1T-TiTe2 (P-3m1) was studied in SCAN, where its total magnetic moment per atom equals 0.00 μ_B/atom.
Within revPBE+D3, CuNd2BaO5 (P4/mbm) (remark: 4f moments left out) is found to have a total magnetic moment per atom of 0.11 μ_B/atom.
Within optB86b-vdW, Th3P4-type La3S4 is found to have a total magnetic moment per atom of 0.00 μ_B/atom.
Within DFT (PBE), GaGd4SbS9 (Aea2) (remark: in its own antiferromagnetic order) is found to have a total magnetic moment per atom of 0.00 μ_B/atom.
FeK2Ge3Se8 (P2_1) was studied in rev-vdW-DF2 (remark: in its own antiferromagnetic order), where its total magnetic moment per atom equals 0.00 μ_B/atom.
Experiment gives AlMnCu2 (Fm-3m) a saturation moment per atom of 0.95 μB (moment per Mn). AlMnCu2 Heusler alloy (Fm-3m) was studied in optB86b-vdW, where its total magnetic moment per atom equals 0.87 μ_B/atom.
cubic CoSe2 was studied in vdW-DF-cx, where its total magnetic moment per atom equals 0.00 μ_B/atom.
Ca3Fe2Si3O12 (Ia-3d) was studied in BEEF-vdW (remark: in its own antiferromagnetic order), where its total magnetic moment per atom equals 0.00 μ_B/atom.
Within HSE06 hybrid DFT, cubic EuF2 (remark: in its own antiferromagnetic order) is found to have a total magnetic moment per atom of 0.00 μ_B/atom.
Magnéli phase V5O9 was studied in BLYP, where its total magnetic moment per atom equals 0.50 μ_B/atom.
rock-salt TmTe (Fm-3m) (4f electrons in the valence) was studied in DFT (PBE), where its total magnetic moment per atom equals 0.56 μ_B/atom.
Within DFT (PBE), Pb4FeSb6S14 (P21/c) (remark: in its own antiferromagnetic order) is found to have a total magnetic moment per atom of 0.00 μ_B/atom.
Within RPBE, ZnMn2O4 (I41/amd) (remark: in its own antiferromagnetic order) is found to have a total magnetic moment per atom of 0.00 μ_B/atom.
Within RPBE, Zr5Ge3 (P6_3/mcm) is found to have a total magnetic moment per atom of 0.00 μ_B/atom.
Within optB86b-vdW, α-IrNa2O3 is found to have a total magnetic moment per atom of 0.17 μ_B/atom.
Within revPBE, Cr2Ba3O8 (R-3m) is found to have a total magnetic moment per atom of 0.15 μ_B/atom.
MnBaO3 (P6_3mc) was studied in PBE0 (remark: in its own antiferromagnetic order), where its total magnetic moment per atom equals 0.00 μ_B/atom.
In experiments on GdAl2 (Fd-3m), the saturation moment per atom is 2.32 μB (C15). Within r2SCAN meta-GGA, GdAl2 (Fd-3m) is found to have a total magnetic moment per atom of 2.52 μ_B/atom.
Ir3La (R-3m) was studied in HSE06 hybrid DFT, where its total magnetic moment per atom equals 0.00 μ_B/atom.
Within DFT (PBE), θ-Fe4Al13 (C2/m) is found to have a total magnetic moment per atom of 0.00 μ_B/atom.
Cu4YBa2O8 (Cmmm) was studied in vdW-DF-cx, where its total magnetic moment per atom equals 0.00 μ_B/atom.
FeO (Fm-3m) was studied in PBE+U (remark: in its own antiferromagnetic order), where its total magnetic moment per atom equals 0.00 μ_B/atom.
Within rev-vdW-DF2, Sc3CrO6 (R-3) is found to have a total magnetic moment per atom of 0.30 μ_B/atom.
rutile MnF2 (P42/mnm) was studied in r2SCAN+U (remark: in its own antiferromagnetic order), where its total magnetic moment per atom equals 0.00 μ_B/atom.
Experiment gives Mn3O4 (I41/amd) a net moment of 0.264 μB/atom (the net moment of a spiral magnetic structure, on a single crystal). Within r2SCAN+D3, Mn3O4 (I41/amd) (remark: D3 may have made this false; in its own antiferromagnetic order) is found to have a total magnetic moment per atom of 0.00 μ_B/atom.
Experimentally, Mn3Ge (D0_22, I4/mmm) has a saturation moment per atom of 0.23 μB (298 K, composition Mn3.4Ge). hexagonal Mn3Ge was studied in DFT-LDA (remark: in its own antiferromagnetic order), where its total magnetic moment per atom equals 0.00 μ_B/atom.
Within HSEsol, MoF5 (C2/m) (remark: it relaxed far from the starting structure) is found to have a total magnetic moment per atom of 0.00 μ_B/atom.
rhombohedral TiF3 (R-3c) was studied in DFT (PBE), where its total magnetic moment per atom equals 0.25 μ_B/atom.
As measured, Cr2HgS4 (Fd-3m) has a saturation moment per atom of 0.8571 μB (2 K, SQUID magnetometry). Within PBE0, Cr2HgS4 (Fd-3m) is found to have a total magnetic moment per atom of 0.86 μ_B/atom.
Within r2SCAN+rVV10, Ni2TiIn (Fm-3m) is found to have a total magnetic moment per atom of 0.00 μ_B/atom.
MnGeO3 (Pbca) was studied in HSEsol (remark: in its own antiferromagnetic order), where its total magnetic moment per atom equals 0.00 μ_B/atom.
B2 CoHf (Pm-3m) was studied in DFT (PBEsol), where its total magnetic moment per atom equals 0.27 μ_B/atom.